Calculations on CdSrO₂ in R3̄m with DD-r²SCANH with spin-orbit coupling yield a theoretical bandgap of 4.4 eV. Calculations on VOF3 in P21/c with r2SCAN yield a theoretical bandgap of 3.9 eV. With evGW0, we obtain for (S4)(S6)(As4O6)2 in Cm a theoretical bandgap of 2.8 eV. With HSE06, we obtain for Mg₅Si₂N₆ in C222 a theoretical bandgap of 3.5 eV. With HSE06, we obtain for chalcopyrite cadmium tin phosphide in I4̄2d a theoretical bandgap of 1.2 eV. Experimentally, CdSnP2 (I-42d) has a band gap of 1.17 eV (chalcopyrite). With HSE06, we obtain for magnesium dititanate in C2/c a theoretical bandgap of 4.3 eV. Measurements on MgTi2O5 (alloy, Cmcm) find a band gap of 3.4 eV. With r2SCAN, we obtain for TaNaO₂ in P6₃/mmc a theoretical bandgap of 1.7 eV. With HSE06, we obtain for SnZnLi₂S₄ in I4̄ a theoretical bandgap of 3.4 eV. As measured, SnZnLi2S4 (phase not stated) has a band gap of 2.87 eV. With HSEsol, we obtain for rutile HfO2 in P42/mnm a theoretical bandgap of 5.6 eV. In experiments on HfO2 (phase not stated), the band gap is 5.8 eV (approximate value). With r2SCAN, we obtain for Os₇V₂C in R3m a theoretical bandgap of 0.0 eV. Calculations on Zr₂HfO₃ in P6̄2m with HSE06 yield a theoretical bandgap of 0.3 eV. With HSE06, we obtain for InLa₃O₆ in Cmc2₁ a theoretical bandgap of 4.3 eV. With HSE06, we obtain for CuCo₄Nb₃Ti₂Ge₅ in I4̄m2 a theoretical bandgap of 1.0 eV. Calculations on hafnium oxide phosphate in Cmce with HSE06 yield a theoretical bandgap of 6.7 eV. Calculations on Rh₆VO₂₄P₅ in Imm2 with HSE06 yield a theoretical bandgap of 2.8 eV. Calculations on Au4Be3 in Im-3m with r2SCAN yield a theoretical bandgap of 0.0 eV. With r2SCAN, we obtain for molybdenum ditelluride in C2/m a theoretical bandgap of 0.0 eV. Measurements on MoTe2 (2H, P63/mmc) find a band gap of 0.88 eV (300 K, infrared measurement at ambient conditions). Calculations on NbCrMnO₆ in P4₂nm with r²SCAN+U yield a theoretical bandgap of 1.2 eV. With DD-RSH-CAM with spin-orbit coupling, we obtain for B1 zinc oxide a theoretical bandgap of 3.9 eV. In experiments on ZnO (phase not stated), the band gap is 3.25 eV (nominal ZnOx contact layer). Calculations on NaGeBO₃ in P6₃ with HSE06 yield a theoretical bandgap of 4.8 eV. Calculations on ordered Cd₀.₅Zn₀.₅Te in I4̄2d (start: r²SCAN) with GW (G0W0@r²SCAN) yield a theoretical bandgap of 2.1 eV. Calculations on InTbF₄ in Cm with HSE06 (remark: 4f levels left out) yield a theoretical bandgap of 3.4 eV. Calculations on CsAsO₃ in Cmce with DD-r²SCANH with spin-orbit coupling yield a theoretical bandgap of 7.9 eV. With HSE06, we obtain for KCdAs in P63/mmc a theoretical bandgap of 0.6 eV. With HSE06, we obtain for sodium tetrafluoroberyllate in Ama2 a theoretical bandgap of 9.1 eV. With HSE06, we obtain for Ag₃LaO₆ in C2/m a theoretical bandgap of 1.8 eV. With HSE06, we obtain for CdHg₂Te₂S in Cmc2₁ a theoretical bandgap of 0.7 eV. Calculations on SiS2F12 in P-3 with HSE06 yield a theoretical bandgap of 7.3 eV. Calculations on AlSiCN in R3m with HSE06 yield a theoretical bandgap of 2.7 eV. Calculations on BeCd₂HgTe₄ in Pmm2 with G0W0 with spin-orbit coupling yield a theoretical bandgap of 1.4 eV. With r2SCAN, we obtain for ordered In₀.₅Ga₂.₅N₂ in P3m1 a theoretical bandgap of 0.0 eV. Calculations on PtCeBa₂O₆ in Fm3̄m with HSE06 yield a theoretical bandgap of 3.2 eV.